Calculated properties

CaFeOs2C4 (No. 63) was studied in DFT (PBE), where its lattice constant a equals 3.233 Å, its lattice constant b equals 10.67 Å and its lattice constant c equals 9.651 Å.
Within PBE+D3(BJ), InBi3Te3 (No. 160) (+3% biaxial strain in the (0001) plane) is found to have a lattice constant a of 4.440 Å, a lattice constant c of 40.30 Å, a density of 8.144 g/cm³, a mean distance to the nearest neighbour of 3.092 Å, a shortest distance from In to its first shell of neighbours of 2.969 Å and a longest distance from In to its first shell of neighbours of 3.289 Å.
Al4PAs3 (No. 25) (+2.25% biaxial strain in the (001) plane) was studied in r2SCAN meta-GGA, where its lattice constant a equals 4.067 Å, its lattice constant b equals 8.138 Å, its lattice constant c equals 5.495 Å, its density equals 3.320 g/cm³, its mean distance to the nearest neighbour equals 2.435 Å and its shortest distance from Al to its first shell of neighbours equals 2.398 Å.
BaSrO20 (No. 89) was studied in PBE+D3(BJ), where its lattice constant a equals 5.729 Å, its lattice constant c equals 9.106 Å, its density equals 3.028 g/cm³, its mean distance to the nearest neighbour equals 1.400 Å and its longest distance from O to its first shell of neighbours equals 1.278 Å.
Within DFT (PBE), Mn5FeSn2 (No. 38) is found to have a lattice constant a of 4.301 Å, a lattice constant b of 5.452 Å, a lattice constant c of 9.416 Å, a density of 8.543 g/cm³, a mean distance to the nearest neighbour of 2.519 Å and a shortest distance from Fe to its first shell of neighbours of 2.442 Å.
As measured, unstrained Zr2N2S (P63/mmc) has a = 3.602, c = 12.817 Å (powder, diffraction). Within DFT-LDA, Zr2N2S (No. 194) (-3% uniaxial strain along [1-100]) is found to have a lattice constant a of 3.505 Å, a lattice constant c of 12.70 Å, a density of 5.830 g/cm³, a mean distance to the nearest neighbour of 2.211 Å, a shortest distance from Zr to its first shell of neighbours of 2.082 Å and a longest distance from Zr to its first shell of neighbours of 2.173 Å.
In the lab, NbC (Fm-3m) shows a = 4.47 Å (298 K) and a density of 7.84 g/cm³ (fcc, from lattice parameter). Within DFT (PBE), rock-salt NbC (Fm-3m) is found to have a lattice constant a of 4.483 Å, a density of 7.735 g/cm³ and a mean distance to the nearest neighbour of 2.241 Å.
Cr3SiO8 (No. 47) was studied in DFT (PBE), where its lattice constant a equals 2.850 Å, its lattice constant b equals 6.232 Å, its lattice constant c equals 6.265 Å, its density equals 4.657 g/cm³, its mean distance to the nearest neighbour equals 1.864 Å and its shortest distance from O to its first shell of neighbours equals 1.833 Å.
Tm6Ni7Ga16 (No. 225) was studied in DFT (PBE), where its lattice constant a equals 12.38 Å.
Within rev-vdW-DF2, ZrMoTe4 (No. 187) (+4.5% biaxial strain in the (0001) plane) is found to have a lattice constant a of 3.880 Å, a lattice constant c of 13.63 Å, a density of 6.519 g/cm³, a mean distance to the nearest neighbour of 2.865 Å, a shortest distance from Mo to its first shell of neighbours of 2.813 Å and a longest distance from Mo to its first shell of neighbours of 2.813 Å.
Within DFT (PBE), Sn2S3Te (No. 46) is found to have a lattice constant a of 7.912 Å, a lattice constant b of 10.78 Å, a lattice constant c of 7.562 Å, a density of 4.749 g/cm³, a mean distance to the nearest neighbour of 2.661 Å and a shortest distance from S to its first shell of neighbours of 2.604 Å.
When unstrained CuO (C2/c) is measured, the density is 6.48 g/cm³. Within DFT (PBE), CuO (No. 131) (+0.75% uniaxial strain along [001]) is found to have a lattice constant a of 2.943 Å, a lattice constant c of 5.199 Å, a density of 5.867 g/cm³, a mean distance to the nearest neighbour of 1.963 Å, a shortest distance from Cu to its first shell of neighbours of 1.963 Å and a longest distance from Cu to its first shell of neighbours of 1.963 Å.
InGaScAlO6 (Cm) (at 5 GPa) was studied in DFT (PBE), where its lattice constant a equals 12.71 Å, its lattice constant b equals 3.194 Å, its lattice constant c equals 5.995 Å, its density equals 4.951 g/cm³, its mean distance to the nearest neighbour equals 1.897 Å and its shortest distance from O to its first shell of neighbours equals 1.807 Å.
In the lab, NiTi (P21/m) shows a = 2.885, b = 4.12, c = 4.622 Å (powder, X-ray diffraction, on the paper's own axes). In the lab, unstrained NiTi (martensite, P21/m) shows a density of 6.45 g/cm³ (typical value for wire). monoclinic NiTi (-3% biaxial strain in the (010) plane) was studied in DFT (PBE), where its lattice constant a equals 2.839 Å, its lattice constant b equals 4.154 Å, its lattice constant c equals 4.775 Å, its density equals 6.575 g/cm³, its mean distance to the nearest neighbour equals 2.471 Å and its shortest distance from Ni to its first shell of neighbours equals 2.471 Å.
As measured, unstrained ZrO2 (phase not stated) has a density of 5.8 g/cm³ (ceramic, 298 K). Within DFT (PBEsol), anatase-type ZrO2 (-1.5% uniaxial strain along [001]) is found to have a lattice constant a of 4.020 Å, a lattice constant c of 10.50 Å, a density of 4.822 g/cm³, a mean distance to the nearest neighbour of 2.070 Å, a shortest distance from Zr to its first shell of neighbours of 2.070 Å and a longest distance from Zr to its first shell of neighbours of 2.133 Å.
Within DFT (PBEsol), YLaCo2Si2 (P4mm) (at 6 GPa) is found to have a lattice constant a of 3.879 Å, a lattice constant c of 6.750 Å, a density of 6.570 g/cm³, a mean distance to the nearest neighbour of 2.485 Å, a shortest distance from Y to its first shell of neighbours of 2.849 Å and a longest distance from Y to its first shell of neighbours of 3.271 Å.
CoNi4Si10 (No. 139) (+0.5% biaxial strain in the (001) plane) was studied in DFT (PBE), where its lattice constant a equals 3.854 Å, its lattice constant c equals 26.84 Å, its density equals 4.785 g/cm³, its mean distance to the nearest neighbour equals 2.336 Å, its shortest distance from Si to its first shell of neighbours equals 2.330 Å and its longest distance from Si to its first shell of neighbours equals 2.725 Å.
Experimentally, LiMgN (Pnma) has a = 7.159, b = 3.507, c = 5.014 Å (powder, on the paper's own axes). Experimentally, unstrained LiMgN (antifluorite type) has a density of 2.41 g/cm³. Within DFT (PBEsol), orthorhombic LiMgN (-1.5% biaxial strain in the (100) plane) is found to have a lattice constant a of 7.209 Å, a lattice constant b of 3.428 Å, a lattice constant c of 4.915 Å, a density of 2.475 g/cm³, a mean distance to the nearest neighbour of 2.081 Å and a shortest distance from Mg to its first shell of neighbours of 2.089 Å.
Within r2SCAN+D3(BJ), Hf3Zr2S5Te5 (No. 156) is found to have a lattice constant a of 3.790 Å, a lattice constant c of 31.84 Å, a density of 6.357 g/cm³, a mean distance to the nearest neighbour of 2.682 Å, a shortest distance from Te to its first shell of neighbours of 2.848 Å and a longest distance from Te to its first shell of neighbours of 2.907 Å.
KErMnO4 (P4/nmm) was studied in PBE+U, where its lattice constant a equals 3.784 Å and its lattice constant c equals 12.78 Å.
Within DFT (PBEsol), CrMoN2 (No. 8) is found to have a lattice constant a of 9.603 Å, a lattice constant b of 5.530 Å, a lattice constant c of 5.372 Å, a density of 8.194 g/cm³, a mean distance to the nearest neighbour of 2.038 Å and a β of the conventional cell of 90.16 °.
Within DFT (PBE), Nb2Co3Si (No. 194) is found to have a lattice constant a of 4.864 Å and a lattice constant c of 7.548 Å.
LiNiVO4 (No. 74) was studied in PBE+U, where its lattice constant a equals 5.833 Å, its lattice constant b equals 5.959 Å and its lattice constant c equals 8.241 Å.
Within PBE+U, Cr3Te2O10 (No. 2) is found to have a lattice constant a of 4.839 Å, a lattice constant b of 6.406 Å and a lattice constant c of 6.417 Å.
TiMoP (Pmn21) was studied in DFT (PBEsol), where its lattice constant a equals 3.300 Å, its lattice constant b equals 6.507 Å, its lattice constant c equals 7.817 Å, its density equals 6.917 g/cm³, its mean distance to the nearest neighbour equals 2.435 Å and its shortest distance from Ti to its first shell of neighbours equals 2.400 Å.
Within r2SCAN meta-GGA, Cu2PbGeS4 (No. 82) (+1.2% biaxial strain in the (001) plane) is found to have a lattice constant a of 5.600 Å, a lattice constant c of 11.17 Å, a density of 5.073 g/cm³, a mean distance to the nearest neighbour of 2.357 Å, a shortest distance from Cu to its first shell of neighbours of 2.318 Å and a longest distance from Cu to its first shell of neighbours of 2.387 Å.
Within DFT (PBE), V3W6Co3C2 (Imm2) is found to have a lattice constant a of 7.915 Å, a lattice constant b of 7.962 Å and a lattice constant c of 11.26 Å.
Within rev-vdW-DF2, InBNAs (No. 156) is found to have a lattice constant a of 2.973 Å, a lattice constant c of 15.58 Å, a density of 5.977 g/cm³, a mean distance to the nearest neighbour of 2.114 Å, a shortest distance from As to its first shell of neighbours of 1.991 Å and a longest distance from As to its first shell of neighbours of 2.077 Å.
Within DFT (PBEsol), Re2N3F3 (No. 5) (+1.5% uniaxial strain along [001]) is found to have a lattice constant a of 8.482 Å, a lattice constant b of 5.149 Å, a lattice constant c of 4.672 Å, a density of 7.703 g/cm³, a mean distance to the nearest neighbour of 1.858 Å and a shortest distance from F to its first shell of neighbours of 1.984 Å.
Measurements on NaF (Fm-3m) at ambient pressure find a = 4.62 Å (298 K). Measurements on NaF (villiaumite, cubic, Fm-3m) at ambient pressure find a density of 2.79 g/cm³. rocksalt NaF (No. 225) (at 4 GPa) was studied in r2SCAN meta-GGA, where its lattice constant a equals 4.481 Å, its density equals 3.100 g/cm³, its mean distance to the nearest neighbour equals 2.240 Å, its shortest distance from Na to its first shell of neighbours equals 2.240 Å, its longest distance from Na to its first shell of neighbours equals 2.240 Å and its change in volume equals -6.473 %.
Within DFT (PBEsol), HfZr2N3 (No. 12) (C2/m order with 44% unlike pairs) is found to have a lattice constant a of 16.66 Å, a lattice constant b of 3.203 Å, a lattice constant c of 5.556 Å, a density of 9.573 g/cm³, a mean distance to the nearest neighbour of 2.247 Å and a β of the conventional cell of 109.4 °.
Ni13Hg6Tl3 (P-3m1) was studied in DFT (PBE), where its lattice constant a equals 8.634 Å and its lattice constant c equals 5.251 Å.